CaGe(BO3)2 (space group R-3), temperature: 300 / r²SCAN / lattice thermal conductivity in its best direction at 300 K by the Boltzmann equation in r2SCAN 15.57 W/(m K) / mean lattice thermal conductivity with one isotope of each element at 300 K by the Boltzmann equation in r2SCAN 13.56 W/(m K) / share of the heat-carrying phonons' scattering that is by four-phonon collisions at 300 K by the Boltzmann equation in r2SCAN 3.6 % / free path beyond which half of the heat is carried at 300 K by the Boltzmann equation in r2SCAN 49.2 nm / lattice thermal conductivity along a at 300 K by the Boltzmann equation in r2SCAN 15.57 W/(m K) / lattice thermal conductivity along b at 300 K by the Boltzmann equation in r2SCAN 15.57 W/(m K)
cristobalite-type AsBO4, temperature: 300, grain: 20 / r²SCAN / lattice thermal conductivity in its best direction at 300 K by the Boltzmann equation in r2SCAN 44.63 W/(m K) / mean lattice thermal conductivity with one isotope of each element at 300 K by the Boltzmann equation in r2SCAN 42.35 W/(m K) / share of the heat-carrying phonons' scattering that is by four-phonon collisions at 300 K by the Boltzmann equation in r2SCAN 11.1 % / free path beyond which half of the heat is carried at 300 K by the Boltzmann equation in r2SCAN 81.2 nm / lattice thermal conductivity along a at 300 K by the Boltzmann equation in r2SCAN 44.63 W/(m K) / lattice thermal conductivity along b at 300 K by the Boltzmann equation in r2SCAN 44.63 W/(m K)
Bi2S2Se (space group R-3m), temperature: 300 / r²SCAN+rVV10 / lattice thermal conductivity in its best direction at 300 K by the Boltzmann equation in r2SCAN 3.18 W/(m K) / mean lattice thermal conductivity with one isotope of each element at 300 K by the Boltzmann equation in r2SCAN 2.42 W/(m K) / share of the heat-carrying phonons' scattering that is by four-phonon collisions at 300 K by the Boltzmann equation in r2SCAN 8.8 % / free path beyond which half of the heat is carried at 300 K by the Boltzmann equation in r2SCAN 30.8 nm / lattice thermal conductivity along a at 300 K by the Boltzmann equation in r2SCAN 3.18 W/(m K) / lattice thermal conductivity along b at 300 K by the Boltzmann equation in r2SCAN 3.18 W/(m K); vs observed: Bi2S2Se (Pnma): thermal conductivity 0.87 W/(m K) (polycrystal, 99% dense, 295 K, less the electrons' part, laser flash)
K2O6PbU (space group Fm-3m), temperature: 300 / r²SCAN / lattice thermal conductivity in its best direction at 300 K by the Boltzmann equation in r2SCAN 4.12 W/(m K) / mean lattice thermal conductivity with one isotope of each element at 300 K by the Boltzmann equation in r2SCAN 4.12 W/(m K) / share of the heat-carrying phonons' scattering that is by four-phonon collisions at 300 K by the Boltzmann equation in r2SCAN 22.8 % / free path beyond which half of the heat is carried at 300 K by the Boltzmann equation in r2SCAN 4.8 nm / lattice thermal conductivity along a at 300 K by the Boltzmann equation in r2SCAN 4.12 W/(m K) / lattice thermal conductivity along b at 300 K by the Boltzmann equation in r2SCAN 4.12 W/(m K)